DFT results

Formula; Space group; Theory; Formation energy [eV/atom]; observed
In9Ni4Sm11; Cmmm, No. 65; r²SCAN; -0.60; -
CePt; Cmcm, No. 63; PBE0; -1.31; formation enthalpy = -207.6 kJ/mol, or -1.076 eV/atom (298 K, high temperature calorimetry)
La5GaGe2; I4/mcm; r²SCAN; -0.72; -
C12H14IN6O2S; P-1; r2SCAN+rVV10; -0.19; -
AsFeORa; P4/nmm, No. 129; r²SCAN; -1.14; -
Li2Pt3B; P4332; PBE0; -0.65; -
orthorhombic platinum silicide; Pnma, No. 62; PBE0; -0.79; formation enthalpy = -0.62 eV/atom (298.15 K)
FSbSrTe2; P4/nmm, No. 129; r2SCAN+rVV10; -1.72; -
Mn3In2O8; P-1; r2SCAN+U; -1.90; -